Simulation summary

| Formula | Symmetry | System | experiment | Functional | Result |
|---|---|---|---|---|---|
| Y4Ni2Ru2Ga | Cm | - | - | r2SCAN | volumetric mass density 6.873 g/cm^3; mean nearest-neighbour (NN) spacing 2.650 Å; lattice parameter a 10.33 Å; cell length b 4.088 Å; lattice constant c 9.103 Å; β angle of the conventional unit cell 110.5 degrees |
| PdCo₂NiGe₂ | P3m1, No. 156 | - | - | BLYP | DOS within ~0.4 eV of EF 0.799 states/eV per atom; largest on-site spin moment 0.007 μ_B |
| ordered Hf₀.₆Zr₀.₄S₁.₆Te₀.₄ | Cm, No. 8 | - | - | rVV10 | E_form -1.50 eV atom⁻¹ |
| NbMo₃WAl | Cm, No. 8 | - | - | PET-OMat-S (machine-learned potential) | V/N 16.2 A^3/atom |
| YZnGa₂ | P4/mmm, No. 123 | neutral Ga_Zn center, periodic cell with 32 atoms | - | r²SCAN+SOC | DOS within ~0.4 eV of EF 0.311 states/eV per atom |
| Rb2MnCu2Te4 | C2/m | - | - | PET-OMat-S (machine-learned potential) | bulk modulus 22 GPa |
| ordered In₀.₆Al₀.₄P₀.₆As₀.₄(100) | Imm2, No. 44 | thickness t = 8.2 Å | - | SCAN+rVV10 | electron affinity 4.01 eV |
| D03 Fe₃Ge | - | - | Fe3Ge (Pm-3m): ordered moment = 2.2 μB (for Fe, magnetization and Mossbauer spectroscopy) | rVV10 | DOS within ~0.4 eV of EF 0.935 states/eV per atom; DOS spin polarization near EF -6.08 %; largest on-site spin moment 2.514 μ_B |
| Nb4CrN5 | I4/m | (100) surface, 10.3 Å film | - | HSE06 | DOS within ~0.2 eV of EF 0.292 states/eV per atom; DOS spin polarization near EF -22.82 %; largest on-site spin moment 2.653 μ_B |
| InBNP | Cm, No. 8 | - | - | r²SCAN+D3(BJ) | DOS within ~0.2 eV of EF 0.222 states/eV per atom |
| CsAuZnSe2 | Cmme | - | - | rev-vdW-DF2 | Voigt–Reuss–Hill shear modulus 10.65 GPa; Young's modulus (Voigt–Reuss–Hill average) 27.80 GPa; Poisson's ratio from the Hill-averaged bulk and shear moduli 0.306 |
| Al2Mo4W | R3m | - | - | PBEsol | DOS within ~0.4 eV of EF 0.822 states/eV per atom; mixing enthalpy with respect to R3̄m Al₂W₅ and R3̄m Al₂Mo₅ -19.20 meV/atom |